First-principles data

| crystal | space group | case | method | remark | result | experiment |
|---|---|---|---|---|---|---|
| PNbS$_{4}$ | No. 82 | +2% (001) biaxial strain | DFT-PBE | - | energy relative to the unstrained cell 0.775 meV/atom; mean in-plane stress, positive in tension 0.237 GPa | - |
| eta-AuSn$_{4}$ | No. 68 | - | DFT-r2SCAN | - | volume 25.5 Å³/atom | AuSn4 (Aea2): volume 24.84 Å³/atom (diffraction) |
| AlN | F-43m | +1.6% biaxial strain in the (001) plane | DFT-PBE | - | lowest optical phonon at the zone centre (negative if imaginary) 612.2 cm⁻¹; mean electronic relative permittivity 4.694 | unstrained AlN (zinc blende, F-43m): electronic permittivity 4.2 |
| HfZrH$_{4}$ | No. 123 | - | DFT-r2SCAN | doubtful: the cells may differ in a second way, such as a distortion that only some of them made, so their differences needn't come from the stated change | density 8.511 g/cm³ | - |
| rock-salt PbSe | Fm-3m | - | r2SCAN+rVV10 | - | Poisson's ratio (Hill average) 0.265; longitudinal speed of sound in a polycrystal 3.447 km/s; transverse speed of sound in a polycrystal 1.948 km/s; elastic Debye temperature 210.3 K | Poisson's ratio 0.28, longitudinal speed of sound 3200 m/s (300 K, ultrasonic pulse-echo), transverse speed of sound 1760 m/s (NaCl type), Debye temperature 138 K (cubic, single crystal) |
| ZrSn$_{5}$N$_{8}$ | No. 216 | - | PET-OMAD-S (machine-learned potential) | - | bulk modulus 179 GPa | - |
| Nb3TiN4 | P-6m2 | - | PET-OMat-S (machine-learned potential) | - | formation energy -1.25 eV/atom | - |
| TiTaAl$_{6}$ | No. 123 | - | DFT-r2SCAN | - | density of states at the Fermi level 0.243 states/eV per atom | - |
| Fe4Co3Ni | Im-3m | - | EAM (force field) | without LO-TO splitting | highest zone-center phonon 319 cm-1 | - |
| rutile NiF2 | P42/mnm | - | DFT-PBE | - | magnetic moment 0.00 μB/atom | - |
| Bi$_{2}$Te$_{2}$Se | - | two-dimensional crystal, strained +0.8% along both in-plane axes | DFT-PBEsol | - | mean distance to the nearest neighbour 3.044 Å; height between the outermost atoms 7.144 Å; shortest distance from Se to its first shell of neighbours 3.078 Å; longest distance from Se to its first shell of neighbours 3.078 Å | - |
| Mg$_{10}$RhNi$_{3}$ | No. 194 | - | DFT-PBE | - | largest spin moment on one atom 0.000 μB | - |